Cs7V2I7Br4 (C2/m) was studied in r2SCAN+U, where its maximum local magnetic moment equals 2.54 Bohr magnetons, its magnetisation μ_0M equals 0.00 T and its energy gain of the FM state over the most stable alternative spin configuration equals -112 meV per magnetic atom.
rhombohedral BaLa2O4 (R-3m) was studied in r2SCAN+rVV10, where its average volume per atom equals 17.6 Å³ per atom.
Within r2SCAN meta-GGA, Hf2InC MAX phase (P63/mmc) is found to have an average volume per atom of 17.6 Å³ per atom.
Within DFT (PBEsol), LiCaC2N (C2/m) is found to have an E_f of -0.45 eV per atom.
Within an optimally tuned hybrid (PBE-based, with a spin-orbit correction), trigonal Au3KS2 (P-3m1) is found to have a computed band gap indirectness (E_dir − E_g) from the optimally tuned hybrid of 0.50 eV.
Within r2SCAN+U, Ti7F27 (R-3) is found to have a volumetric mass density of 3.14 g cm⁻³ and a ΔE vs. competing phases of -2 meV atom⁻¹.
I-type Ir2Si2Yb was studied in r2SCAN meta-GGA, where its volumetric mass density equals 12.47 g cm⁻³, its ΔE vs. competing phases equals -143 meV atom⁻¹, its cohesive energy E_c equals 6.23 eV per atom and its density of states at the Fermi energy equals 0.62 per eV per atom.
triclinic Br2Cl8Pd5 (P-1) was studied in HSE06 hybrid DFT, where its computed electronic band gap equals 1.99 eV.
Within DFT (PBE), tetragonal B2V3 (P4/mbm) is found to have a B_0 of 257 GPa.
rhombohedral CuP2Sn2 (R-3m) was studied in DFT (PBE), where its magnetic moment equals 0.00 Bohr magnetons per atom.
Within r2SCAN meta-GGA, monoclinic Ca2LuO6Ru (P21/c) is found to have a maximum altermagnetic spin splitting of 0.17 eV, a mean altermagnetic band splitting of 0.028 eV and a stabilization energy of the best altermagnetic state over the best non-altermagnetic state of 0.0 meV per magnetic atom.
Mo3Mn3C (Fd-3m) was studied in r2SCAN meta-GGA, where its E_f equals -0.05 eV per atom.
tetragonal Ho5In3 (I4/m) was studied in r2SCAN meta-GGA, where its E_f equals -0.51 eV per atom.
beta-C2CuRb was studied in r2SCAN+rVV10, where its average volume per atom equals 24.2 Å³ per atom. In experiments on it, the volume is 24.47 Å³/atom (diffraction).
Within r2SCAN meta-GGA, orthorhombic CaCuO2 (Cmcm) is found to have a maximum local magnetic moment of 0.51 Bohr magnetons, a magnetisation μ_0M of 0.00 T and an energy gain of the FM state over the most stable alternative spin configuration of -101 meV per magnetic atom. When CaCuO2 (P4/mmm) is measured, the ordered moment is 0.51 μB (for Cu).
ThTaO3(BO3) (Cmcm) was studied in r2SCAN meta-GGA, where its average volume per atom equals 13.2 Å³ per atom.
Ba3HfSn2O9 (P-3m1) was studied in r2SCAN meta-GGA, where its volumetric mass density equals 7.55 g cm⁻³, its ΔE vs. competing phases equals -2 meV atom⁻¹ and its cohesive energy E_c equals 5.85 eV per atom.
Within r2SCAN meta-GGA, Li2OsF6 (P42/mnm) is found to have an average volume per atom of 10.9 Å³ per atom.
Within HSE06 hybrid DFT, rhombohedral Li4P2Sr (R-3m) is found to have a computed minimum direct energy gap of 2.47 eV.
Within r2SCAN meta-GGA, trirutile iron(II) tantalate is found to have an E_f of -2.74 eV per atom.
Within r2SCAN+rVV10, 6H hexagonal perovskite BaFFeO2 is found to have an average volume per atom of 13.4 Å³ per atom.
Within AFQMC on the volume (against r2SCAN+rVV10), orthorhombic As2Cs2Sn (Ibam) is found to have a relative change in cell volume on going from DFT to auxiliary-field QMC of 0.1 %.
orthorhombic CuLiO2 (Pmmn) was studied in r2SCAN meta-GGA, where its E_f equals -1.23 eV per atom.
Within HSE06 hybrid DFT, trigonal F6Na2U (P-3) is found to have a bandgap calculated with the HSE06 hybrid functional of 3.71 eV.
rhombohedral CsHoS2 (R-3m) was studied in r2SCAN meta-GGA, where its average volume per atom equals 28.7 Å³ per atom.
Within r2SCAN meta-GGA, hexagonal MnMo2N3 (P63/mmc) is found to have a maximum local magnetic moment of 3.77 Bohr magnetons, a magnetisation μ_0M of 0.00 T, an unsigned degree of spin polarisation at E_F of 0.0 % and an energy gain of the FM state over the most stable alternative spin configuration of -220 meV per magnetic atom.
Within DFT (PBEsol), monoclinic LiMnO2 (lithium manganese(III) oxide) (P21/c) is found to have a magnetic moment of 0.00 Bohr magnetons per atom.
orthorhombic AuGaSi2Sr2 (Imm2) was studied in DFT (PBE), where its magnetic moment equals 0.00 Bohr magnetons per atom.
tetragonal CuF4Pb (I4/mcm) was studied in r2SCAN meta-GGA, where its computed electronic band gap equals 1.98 eV.
Within r2SCAN meta-GGA, tetragonal Ca5Cu2N6 (I4/mmm) is found to have an E_f of -0.63 eV per atom.
YAlHfO5 (C2/c) was studied in DFT (PBE), where its E_f equals -3.30 eV per atom.
hexagonal Au2Ho6Rh (P-62m) was studied in r2SCAN meta-GGA, where its volumetric mass density equals 10.95 g cm⁻³ and its density of states at the Fermi energy equals 0.928 per eV per atom.